1. manganese gallate (MnGa$_{2}$O$_{4}$) (space group Fd$\bar{3}$m): hybrid DFT (HSE06) (remark: not the ground state) V/N 10.8 Å^3/atom
2. cesium cobalt phosphide CsCo$_{2}$P$_{2}$ (space group I4/mmm): SevenNet-0 (machine-learned potential) V/N 20.3 Å^3/atom
3. La$_{2}$CuAuIn$_{6}$ intermetallic (space group Amm2): BEEF-vdW V/N 25.9 Å^3/atom
4. scandium molybdenum oxide ScMoO$_{2}$ (space group R$\bar{3}$m): MACE-MPA-0 (machine-learned potential) V/N 14.4 Å^3/atom
5. potassium trifluoroargentate(II) (KAgF$_{3}$) (space group Pm$\bar{3}$m): DFT (r2SCAN) V/N 16.1 Å^3/atom; vs expt.: KAgF3 (Cmmm): volume = 16.10 Å³/atom (diffraction)
6. S2 Se1 Sr3 (space group P$\bar{3}$m1): hybrid DFT (HSE06) V/N 28.6 Å^3/atom
7. Ta4VGe3 (space group I4/mcm): PET-OMAD-S (machine-learned potential) V/N 15.6 Å^3/atom
8. MgCd3Zn2Te6 (space group Cm): DFT (r2SCAN) V/N 32.7 Å^3/atom
9. ordered SrSi$_{0.5}$Ge$_{0.5}$S$_{3}$ (space group Fm$\bar{3}$m): mBEEF V/N 21.4 Å^3/atom
10. yttrium titanium nitride Y$_{5}$TiN$_{6}$ (space group C2/m): DFT (r2SCAN) V/N 13.6 Å^3/atom
11. YInSe2S (space group Cm): PET-MAD-S 1.6+D3(BJ) (machine-learned potential) V/N 27.7 Å^3/atom
12. CoPt$_{5}$Ni$_{6}$ intermetallic (space group Immm): EAM (force field) V/N 12.3 Å^3/atom
13. niobium ruthenium silicide NbRuSi (space group P$\bar{6}$2m): DFT-PBEsol V/N 14.5 Å^3/atom
14. Ag1 F2 H4 Sb1 (space group I4/mmm): SevenNet-0 (machine-learned potential) V/N 15.2 Å^3/atom
15. ordered BaSn$_{0.25}$Si$_{0.75}$Ge (space group P1): DFT (r2SCAN) V/N 28.1 Å^3/atom
16. calcium rhodium nickel silicide CaRhNiSi$_{2}$ (space group I$\bar{4}$m2): DFT (r2SCAN) V/N 15.8 Å^3/atom